Task: estimate the DFT (r2SCAN) result for ScZrRuCo [F-43m, #216] (remark: doubtful: a missing or small moment may come from starting with too little spin, or none; without LO-TO splitting).
Answer: maximum zone-center phonon frequency (no LO-TO splitting) 259 1/cm

Q: What does DFT (PBEsol) give for B5N2P2As [I-4m2, #119] (remark: without LO-TO splitting)?
A: The maximum zone-center phonon frequency (no LO-TO splitting) is 917 1/cm.

Q: What does PET-MAD-S 1.6 (machine-learned potential) give for HgGa4P4Te [R3m, #160] (remark: without LO-TO splitting)?
A: The maximum zone-center phonon frequency (no LO-TO splitting) is 374 1/cm.

Q: What does DFT (PBEsol) give for YAlN2 [P3m1] (-1% biaxial strain in the (10-10) plane) (remark: without LO-TO splitting)?
A: The maximum zone-center phonon frequency (no LO-TO splitting) is 712 1/cm.

Task: estimate the DFT (PBEsol) result for hexagonal TiB2 (+1.2% biaxial strain in the (10-10) plane) (remark: without LO-TO splitting).
Answer: maximum zone-center phonon frequency (no LO-TO splitting) 901 1/cm

Task: estimate the DFT (r2SCAN) result for Ge3Pb3C2 [R3m, #160] (remark: without LO-TO splitting).
Answer: maximum zone-center phonon frequency (no LO-TO splitting) 733 1/cm

Task: estimate the DFT (PBEsol) result for Cu2Sc2SeSTe2 [C2] (remark: without LO-TO splitting).
Answer: maximum zone-center phonon frequency (no LO-TO splitting) 372 1/cm

Q: What does r2SCAN+D3(BJ)-ATM give for BaC2 [C2/m, #12] (remark: without LO-TO splitting)?
A: The maximum zone-center phonon frequency (no LO-TO splitting) is 1905 1/cm.
As measured, BaC2 (I4/mmm) has a highest zone-centre phonon of 1831 cm⁻¹ (powder, Raman).

Task: estimate the r2SCAN+D3(BJ) result for LiTaF6 [C2/m, #12] (remark: without LO-TO splitting).
Answer: maximum zone-center phonon frequency (no LO-TO splitting) 711 1/cm

Task: estimate the DFT (LDA) result for Mg2YAs2 [P-3m1, #164] (remark: without LO-TO splitting).
Answer: maximum zone-center phonon frequency (no LO-TO splitting) 293 1/cm

Task: estimate the hybrid DFT (HSE06) result for ScZrRuPt [F-43m] (-1% biaxial strain in the (001) plane) (remark: without LO-TO splitting).
Answer: maximum zone-center phonon frequency (no LO-TO splitting) 254 1/cm

Q: What does PET-OMAD-S (machine-learned potential) give for Ir2CuZn3 [Cmmm] (remark: without LO-TO splitting)?
A: The maximum zone-center phonon frequency (no LO-TO splitting) is 259 1/cm.

Task: estimate the MACE-MPA-0 (machine-learned potential) result for Ti2Mo2C3 [C2/m] (on the lattice of Ti2Cr2C3) (remark: without LO-TO splitting).
Answer: maximum zone-center phonon frequency (no LO-TO splitting) 1012 1/cm

Q: What does DFT (PBEsol) give for Mo2Ru [I4/mmm, #139] (on the lattice of Ta2Ru) (remark: without LO-TO splitting)?
A: The maximum zone-center phonon frequency (no LO-TO splitting) is 221 1/cm.

Q: What does hybrid DFT (HSE06) give for Rb4HCl2Br [P2/m, #10] (+1% uniaxial strain along [100]) (remark: without LO-TO splitting)?
A: The maximum zone-center phonon frequency (no LO-TO splitting) is 435 1/cm.

Q: What does DFT (PBEsol) give for Ag5InO4 [P2/m, #10] (remark: without LO-TO splitting)?
A: The maximum zone-center phonon frequency (no LO-TO splitting) is 456 1/cm.

Q: What does PET-OMat-S (machine-learned potential) give for ZrRhPdCu [Pmmm] (remark: without LO-TO splitting)?
A: The maximum zone-center phonon frequency (no LO-TO splitting) is 211 1/cm.

Task: estimate the DFT (PBEsol) result for Al3P2As [Imm2, #44] (remark: without LO-TO splitting).
Answer: maximum zone-center phonon frequency (no LO-TO splitting) 432 1/cm

Q: What does DFT (r2SCAN) give for BaSr3O4 [Pm-3m] (-2% biaxial strain in the (001) plane) (remark: without LO-TO splitting)?
A: The maximum zone-center phonon frequency (no LO-TO splitting) is 329 1/cm.

Task: estimate the DFT (LDA) result for WPt [Pmma, #51] (remark: without LO-TO splitting).
Answer: maximum zone-center phonon frequency (no LO-TO splitting) 188 1/cm

Q: What does DFT (PBEsol) give for HgGa4As4S [R3m, #160] (remark: without LO-TO splitting)?
A: The maximum zone-center phonon frequency (no LO-TO splitting) is 347 1/cm.

Task: estimate the PET-OMat-S (machine-learned potential) result for HgCd4S2Se3 [R3m, #160] (remark: without LO-TO splitting).
Answer: maximum zone-center phonon frequency (no LO-TO splitting) 264 1/cm

Q: What does r2SCAN+D3(BJ)-ATM give for FrRbK2OCl2 [I4mm] (remark: without LO-TO splitting)?
A: The maximum zone-center phonon frequency (no LO-TO splitting) is 287 1/cm.

Task: estimate the DFT (PBEsol) result for CaMg2Sb2 [P-3m1] (at 4 GPa) (remark: without LO-TO splitting).
Answer: maximum zone-center phonon frequency (no LO-TO splitting) 265 1/cm

Q: What does DFT (r2SCAN) give for ScTaO4 [C2/c] (remark: without LO-TO splitting)?
A: The maximum zone-center phonon frequency (no LO-TO splitting) is 822 1/cm.

Task: estimate the hybrid DFT (HSE06) result for Cs2SCl4Br2 [I4/mmm] (remark: without LO-TO splitting).
Answer: maximum zone-center phonon frequency (no LO-TO splitting) 339 1/cm

Task: estimate the DFT (PBEsol) result for SrLa2S2F4 [I4/mmm, #139] (-0.5% biaxial strain in the (001) plane) (remark: without LO-TO splitting).
Answer: maximum zone-center phonon frequency (no LO-TO splitting) 379 1/cm

Task: estimate the DFT (LDA) result for 1T-TaTe2 [P-3m1] (remark: without LO-TO splitting).
Answer: maximum zone-center phonon frequency (no LO-TO splitting) 218 1/cm

Q: What does MACE-MPA-0 (machine-learned potential) give for Cd4SnSiO8 [I-4] (remark: without LO-TO splitting)?
A: The maximum zone-center phonon frequency (no LO-TO splitting) is 797 1/cm.

Task: estimate the MACE-MPA-0+D3(BJ) (machine-learned potential) result for BaAl2Te2Se2 [Pnc2, #30] (remark: without LO-TO splitting).
Answer: maximum zone-center phonon frequency (no LO-TO splitting) 382 1/cm

Q: What does DFT (PBEsol) give for ordered ScSe0.5S0.5 [R-3m, #166] (remark: without LO-TO splitting)?
A: The maximum zone-center phonon frequency (no LO-TO splitting) is 355 1/cm.

Q: What does DFT (PBEsol) give for Ti2PdCoZn2In2 [P-4m2, #115] (remark: without LO-TO splitting)?
A: The maximum zone-center phonon frequency (no LO-TO splitting) is 269 1/cm.